Computed values

Compound; Space group; Functional; Volume [Å³/atom]; experiment
half-Heusler TiNiGe; F-43m, #216; MACE-MPA-0 (machine-learned potential); 15.2; -
AgCd2AlO4; I-42m; HSE06 hybrid DFT; 14.4; -
CuO; Fm-3m; MACE-MPA-0 (machine-learned potential); 9.4; CuO (C2/c): volume 10.13 Å³/atom (diffraction)
La₂S₃; R-3c, #167; WC; 28.9; La2S3 (Pnma): volume 25.78 Å³/atom (diffraction)
Ba₂GeO₄; Ama2, #40; rigid-ion Morse (force field); 18.7; -
AgSnZnMnSe₄; C2, #5; SevenNet-0 (machine-learned potential); 27.3; -
Ti₃Fe₂Pd; P4/mmm, #123; r2SCAN meta-GGA; 13.6; -
Ag₃Sn; Cmcm, #63; HSE06 hybrid DFT; 19.6; Ag3Sn (Pmmn): volume 18.49 Å³/atom (diffraction)
Zr₂CoNi₃Ge₃; Amm2, #38; HSE06 hybrid DFT; 14.1; -
PbSnSSe; Cm, #8; HSE06 hybrid DFT; 27.4; -
Co₃NiMn₄; Im-3m, #229; MEAM (force field); 11.4; -
ScIn₂N₃; Immm, #71; PET-OMat-S (machine-learned potential); 12.6; -